Calculated properties

| formula | symmetry | system | method | remark | calculated energy gap [eV] | experiment |
|---|---|---|---|---|---|---|
| B2 KCl | Pm-3m | (110) surface, 16.3 Å film | DFT-PBE | - | 4.24 | bulk KCl (Fm-3m): band gap = 8.4 eV (direct) |
| 2H-Si$_{0.5}$Ge$_{0.5}$ | - | - | DFT-PBEsol | - | 0.41 | Si0.5Ge0.5 (alloy, amorphous): optical gap = 1.43 eV (film, hydrogenated a-Si,Ge:H, about 50 at.% Ge, magnetron sputtered, Tauc plot) |
| K2HN | R3m | - | DFT-HSE06 | - | 1.47 | - |
| monoclinic ZrO2 | P21/c | - | HSE06@PBE | - | 5.57 | band gap = 5.5 eV |
| GeTe$_{3}$S | Cm | two-dimensional crystal, 2 layers thick | rev-vdW-DF2 | - | 0.00 | - |
| CuAl$_{5}$O$_{8}$ (copper aluminum oxide) | Pmna | - | HSEsol | - | 2.33 | - |
| LiInS$_{2}$ (lithium indium sulfide) | - | (11-20)-oriented film, ~8 Å thick, indexed on the ordered crystal's axes, outermost S replaced by Te | HSE06@PBE | - | 2.80 | - |
| PdP$_{2}$ (palladium phosphide) | C2/c | (001)-oriented surface, t$_{film}$ = 9.9 Å | DFT-HSE06 | - | 0.00 | bulk PdP2 (C2/c): band gap = 0.65 eV |
| LaLuO$_{3}$ (lanthanum lutetium oxide) | P3m1 | (11-20)-oriented surface, t$_{film}$ = 7.5 Å | HSE06@PBE | - | 4.35 | bulk LaLuO3 (perovskite, Pnma): optical gap = 5.6 eV |
| VNiP | F-43m | (110) surface, 9.5 Å film | DFT-PBE | - | 0.00 | - |
| InGa$_{3}$Al$_{2}$P$_{2}$As$_{4}$ | P1 | - | DFT-PBEsol | - | 0.99 | - |
| Ti2SiGe | C2/m | (010) surface, 7.3 Å film | DFT (LDA) | - | 0.00 | - |
| A-type Sc$_{2}$O$_{3}$(0001) surface | - | t$_{film}$ = 5.5 Å | DFT-HSE06 | - | 5.66 | bulk Sc2O3 (Ia-3): band gap = 6.3 eV |
| YAl$_{5}$N$_{6}$ (yttrium aluminum nitride) | P2/m | - | mBJ | - | 2.83 | - |
| quartz (SiO$_{2}$) | P3$_{2}$21 | (0001)-oriented surface, t$_{film}$ = 9.1 Å | HSE06@PBE | - | 5.63 | bulk SiO2 (quartz, P3121): band gap = 9.0 eV (approximate) |
| ordered MoS$_{1.5}$Se$_{0.5}$ | Pm | two-dimensional crystal, 2 layers thick | HSE06@PBE | - | 1.50 | MoS1.5Se0.5 (alloy, P63/mmc): optical gap = 1.79 eV (1 layer, photoluminescence) |
| PtSn$_{4}$ intermetallic | Ccce | (001)-oriented surface, t$_{film}$ = 12.8 Å | DFT-PBEsol | - | 0.00 | bulk PtSn4 (orthorhombic PtSn4 type, Ccce): band gap = 0 eV (metallic, no gap) |
| In$_{2}$GeCl$_{3}$I$_{3}$ | R3m | - | revPBE | - | 0.20 | - |
| TiTaSi$_{4}$ (titanium tantalum silicide) | Amm2 | (010)-oriented surface, t$_{film}$ = 3.5 Å | DFT-PBEsol | - | 0.00 | - |
| WSeS | C2/m | - | PBE0@PBE | - | 1.95 | WSeS (P3m1): optical gap = 1.89 eV (film, 1 layer, 4 K, reflectance contrast and photoluminescence) |
| Al$_{3}$NPAs(11-20) surface | P3m1 | t$_{film}$ = 5.5 Å | HSEsol | - | 1.37 | - |
| ZnAs | Pbca | (010) surface, 3.7 Å film | PW91 | - | 1.13 | bulk ZnAs (Pbca): band gap = 0.9 eV (diffuse reflectance) |
| TiAl | P4/nmm | (100) surface, 5.6 Å film | DFT-PBEsol | - | 0.00 | bulk TiAl (phase not stated): band gap = 0 eV (metallic, no gap) |
| PbCdSSe(11-20) surface | R3m | t$_{film}$ = 4.0 Å | HSE06@PBE | - | 2.50 | - |
| Pd$_{5}$Pt$_{3}$GeSi$_{7}$ | Pm | - | SCAN | - | 0.00 | - |
| B$_{2}$PN | P-4m2 | - | PBE0 | - | 2.05 | - |
| rhombohedral Sb$_{2}$Se$_{3}$ | - | - | DFT-HSE06 | doubtful: the step to a band edge, which was taken from another method's bands, may not hold here | 0.00 | Sb2Se3 (phase not stated): band gap = 1.2 eV (direct, approximate) |
| CaCd2As2 | P-3m1 | (11-20) surface, 6.7 Å film | HSE06@PBE | - | 0.70 | - |
| SnSiO4 | P2 | - | DFT-PBEsol | - | 2.70 | - |
| hexagonal close-packed Ni(11-20) surface | - | t$_{film}$ = 6.2 Å | DFT-PBE | - | 0.00 | bulk Ni (phase not stated): band gap = 0 eV (a metal, no gap) |
| Sc3BSn | R-3m | - | PW91 | - | 0.00 | - |
| ThGaSi (thorium gallium silicide) | I-4m2 | (100)-oriented surface, t$_{film}$ = 4.2 Å | r2SCAN+D3(BJ)-ATM | - | 0.00 | - |